beryllium (Be) (space group P6_3/mmc, no. 194), external pressure of 10 GPa by DFT (PBEsol) → lowest optical phonon at the zone centre (negative if imaginary) 497.2 cm⁻¹, resistivity from phonons at 300 K (along c) 3.401 μΩ cm, electron-phonon coupling constant λ 0.153, electrons' mean free path at 300 K 76.69 nm; vs measured: Be (P63/mmc) at ambient pressure: resistivity = 4.31 μΩ cm (single crystal, along c, 293 K, 99.99 wt% pure), electron–phonon coupling constant = 0.23 (by McMillan's formula)
rock-salt tantalum carbide, (001) in-plane biaxial strain of +0.8% by DFT (PBEsol) → lowest optical phonon at the zone centre (negative if imaginary) 534.9 cm⁻¹, resistivity from phonons at 300 K (in the basal plane) 17.21 μΩ cm, resistivity from phonons at 300 K (along c) 14.76 μΩ cm, electron-phonon coupling constant λ 0.804, electrons' mean free path at 300 K 4.409 nm; vs measured: unstrained TaC (Fm-3m): resistivity = 25 μΩ cm (295 K, handbook value); unstrained TaC (fcc, Fm-3m): resistivity = 30 μΩ cm (pyrolytic deposit); unstrained TaC (rock salt, Fm-3m): electron–phonon coupling constant = 0.65 (powder, by McMillan's formula, specific heat and Tc with McMillan formula)
WGeTa (space group I4mm) by SevenNet-l3i5 (machine-learned potential) → lowest optical phonon at the zone centre (negative if imaginary) 91.95 cm⁻¹
rubidium lanthanum oxide RbLaO2 (space group R-3m, no. 166), external pressure of 2.5 GPa by DFT (PBEsol) → lowest optical phonon at the zone centre (negative if imaginary) 68.93 cm⁻¹, mean lattice thermal conductivity at 300 K 5.612 W/(m K), lattice thermal conductivity across the c axis at 300 K 6.842 W/(m K), lattice thermal conductivity along the c axis at 300 K 3.151 W/(m K), mean lattice thermal conductivity at 300 K with a single isotope of each element 5.642 W/(m K)
ordered AlAs0.5Sb0.5 (space group P-4m2, no. 115), (001) in-plane biaxial strain of +2% by DFT (PBE) → lowest optical phonon at the zone centre (negative if imaginary) 82.39 cm⁻¹
rutile magnesium fluoride (space group P4_2/mnm, no. 136), external pressure of 3 GPa by PET-OMAD-S (machine-learned potential) → lowest optical phonon at the zone centre (negative if imaginary) -48.60 cm⁻¹
ordered AlP0.25As0.75 (space group I-42m, no. 121) by DFT (PBEsol) → lowest optical phonon at the zone centre (negative if imaginary) 99.01 cm⁻¹, mean electronic relative permittivity 9.223, mean lattice thermal conductivity at 300 K 43.76 W/(m K), lattice thermal conductivity across the c axis at 300 K 45.16 W/(m K), lattice thermal conductivity along the c axis at 300 K 40.96 W/(m K), mean lattice thermal conductivity at 300 K with a single isotope of each element 43.76 W/(m K)
TaVN2 (space group P-6m2) by DFT (PBEsol) → lowest optical phonon at the zone centre (negative if imaginary) 178.3 cm⁻¹, resistivity from phonons at 300 K (in the basal plane) 25.19 μΩ cm, resistivity from phonons at 300 K (along c) 22.63 μΩ cm, electron-phonon coupling constant λ 0.225, electrons' mean free path at 300 K 9.462 nm